DFT results

## Bi1 Fe1 O3 in #160
LDA results
density of states within about 0.2 eV of the Fermi level: 0.864 states/eV per atom
spin polarisation near the Fermi level: -62.25 %
largest spin moment on one atom: 3.172 μB
measured: Bi1 Fe1 O3 (R3c): ordered moment 3.9 μB (for Fe, give or take 0.2, including the spin that spreads onto neighbouring oxygen, at 5 K, by inelastic neutron scattering, on a single crystal)

## wurtzite ZnO in P63mc, +1.2% biaxial strain in the (10-10) plane
Tersoff (force field) results
volume: 11.9 Å³/atom
measured: unstrained ZnO (P63mc): volume 11.90 Å³/atom (298 K, diffraction)

## Al2 Ca2 Zn5 in #123
PET-OMAD-S (machine-learned potential) results
remark: without LO-TO splitting
top optical phonon: 309 cm-1

## Ag1 Sc1 Se2 in #84
r²SCAN results
volume: 31.3 Å³/atom

## N1 Zn1 in #216, on the lattice of CoN
rMS-RPBEl results
reflectance at 589 nm: 92.17 %
refractive index at 589 nm: 0.287
extinction coefficient at 589 nm: 3.610
refractive index at 193 nm: 1.852
extinction coefficient at 193 nm: 0.391

## Al1 Au2 Zr1 in #225
r²SCAN results
energy of formation: -0.59 eV/atom

## ordered Sn0.5Si4.5C in #156
rev-vdW-DF2 results
density of states within about 0.4 eV of the Fermi level: 0.152 states/eV per atom

## chalcopyrite CuAlS2, +2% biaxial strain in the (110) plane, other dimensions held
GGA-PBEsol results
onset of strong absorption (10 per μm): 2.828 eV
reflectance at 589 nm: 24.93 %
refractive index at 589 nm: 2.990
extinction coefficient at 589 nm: 0.116
refractive index at 193 nm: 2.902
extinction coefficient at 193 nm: 2.009
measured: unstrained CuAlS2 (chalcopyrite, I-42d): refractive index 2.4